NbLa3O7 (Cmcm, #63), under uniaxial strain of +1.2% in the [100] direction
functional: DFT-r2SCAN
directional harmonic mean hole mass ⟨1/m_h*⟩⁻¹: 2.040 mₑ
strain energy E_s: 1.131 meV atom⁻¹
longitudinal stress in uniaxial tension (+) or compression (−): 2.143 GPa

GaCu2ScO4 (P-3m1, #164)
functional: DFT-PBEsol
remark: doubtful
directional harmonic mean hole mass ⟨1/m_h*⟩⁻¹: 1.041 mₑ

ScSbO4 (Cmmm)
functional: DFT-PBE
remark: doubtful: the differences between the cells may be largely numerical noise or rounding
directional harmonic mean hole mass ⟨1/m_h*⟩⁻¹: 1.738 mₑ

2H-tungsten diselenide (P63/mmc, #194), +1% (0001) biaxial strain, out-of-plane dimension fixed
functional: DFT (LDA)
directional harmonic mean hole mass ⟨1/m_h*⟩⁻¹: 0.808 mₑ
strain energy E_s: 2.997 meV atom⁻¹
average in-plane normal stress (+ tensile, − compressive): 2.408 GPa
measured: WSe2 (1H monolayer, P63/mmc): hole mass 0.4 m_e (monolayer, doped, scanning SET compressibility)

TiSnLaKO6 (F-43m, #216)
functional: DFT-PBEsol
remark: doubtful
directional harmonic mean hole mass ⟨1/m_h*⟩⁻¹: 1.200 mₑ

Al2InNP2 (I-4m2, #119)
functional: DFT-r2SCAN
directional harmonic mean hole mass ⟨1/m_h*⟩⁻¹: 0.259 mₑ

TiSnPb2O6 (P4/mmm, #123)
functional: DFT-PBE
directional harmonic mean hole mass ⟨1/m_h*⟩⁻¹: 0.483 mₑ

ordered GaTe0.25Se0.25S0.5 (P3m1, #156)
functional: PBE+D3(BJ)
directional harmonic mean hole mass ⟨1/m_h*⟩⁻¹: 0.254 mₑ
VRH shear modulus G: 19.38 GPa
polycrystalline Young's modulus (Hill): 48.33 GPa
C11: 91.98 GPa
C12: 23.32 GPa

germanium monoselenide (GeSe) (P63mc, #186), at 2 GPa
functional: DFT (LDA)
directional harmonic mean hole mass ⟨1/m_h*⟩⁻¹: 0.163 mₑ

B3N2P (Imm2), -1.6% uniaxial strain along [100]
functional: GFN1-xTB (tight binding)
remark: doubtful
directional harmonic mean hole mass ⟨1/m_h*⟩⁻¹: 0.473 mₑ

MoWO6 (P4mm), -2.4% uniaxial strain along [110]
functional: GLLB-SC
remark: doubtful: the cells may differ in a second way, such as a distortion that only some of them made, so their differences needn't come from the stated change
directional harmonic mean hole mass ⟨1/m_h*⟩⁻¹: 2.014 mₑ

baddeleyite-type TaNO, -3.6% [001] uniaxial strain, lateral dimensions fixed
functional: DFT-r2SCAN
remark: doubtful
directional harmonic mean hole mass ⟨1/m_h*⟩⁻¹: 1.302 mₑ

silicon dioxide (SiO2) (P6222, #180), under biaxial strain of +0.8% in the (11-20) plane
functional: DFT-PBE
remark: doubtful
directional harmonic mean hole mass ⟨1/m_h*⟩⁻¹: 2.977 mₑ

Mg2ZnO3 (P-6m2), -0.5% biaxial strain in the (0001) plane
functional: DFT-r2SCAN
directional harmonic mean hole mass ⟨1/m_h*⟩⁻¹: 1.856 mₑ
strain energy E_s: 0.473 meV atom⁻¹
average in-plane normal stress (+ tensile, − compressive): -1.321 GPa

ordered Ga0.6Al0.4P0.6As0.4 (R3m, #160)
functional: SCAN
directional harmonic mean hole mass ⟨1/m_h*⟩⁻¹: 0.247 mₑ

ZnCr2O4 (I41/amd)
functional: DFT-PBEsol
directional harmonic mean hole mass ⟨1/m_h*⟩⁻¹: 2.307 mₑ
VRH shear modulus G: 64.65 GPa
polycrystalline Young's modulus (Hill): 174.7 GPa
largest local spin magnetic moment μ_spin: 2.288 μB
Poisson's ratio (Hill): 0.351

Cd3Na2S4 (P-43m, #215)
functional: DFT-PBEsol
directional harmonic mean hole mass ⟨1/m_h*⟩⁻¹: 0.446 mₑ
VRH shear modulus G: 14.45 GPa
polycrystalline Young's modulus (Hill): 38.89 GPa
C11: 62.12 GPa
C12: 32.03 GPa

NbBiK2O6 (Fm-3m, #225)
functional: DFT-PBE
remark: doubtful
directional harmonic mean hole mass ⟨1/m_h*⟩⁻¹: 1.448 mₑ

lanthanum yttrium oxide (LaYO3) (P3m1, #156), under uniaxial strain of -1% in the [0001] direction
functional: DFT-PBEsol
remark: doubtful
directional harmonic mean hole mass ⟨1/m_h*⟩⁻¹: 3.506 mₑ

SbFeO3 (P4mm, #99)
functional: PBE+rVV10L+U
remark: not the ground state
directional harmonic mean hole mass ⟨1/m_h*⟩⁻¹: 0.490 mₑ
largest local spin magnetic moment μ_spin: 4.190 μB

Sc2AsN (Cm, #8)
functional: revTPSS
directional harmonic mean hole mass ⟨1/m_h*⟩⁻¹: 0.495 mₑ

ordered CsTlBr1.5Cl1.5 (Fmm2, #42)
functional: DFT-r2SCAN
directional harmonic mean hole mass ⟨1/m_h*⟩⁻¹: 0.530 mₑ

AlGaInAs3 (Cm, #8), +1% [001] uniaxial strain, lateral dimensions fixed
functional: DFT-PBEsol
directional harmonic mean hole mass ⟨1/m_h*⟩⁻¹: 0.081 mₑ
strain energy E_s: 0.686 meV atom⁻¹
longitudinal stress in uniaxial tension (+) or compression (−): 0.966 GPa

AlScCu2O4 (P-3m1, #164)
functional: DFT-r2SCAN
remark: doubtful
directional harmonic mean hole mass ⟨1/m_h*⟩⁻¹: 2.095 mₑ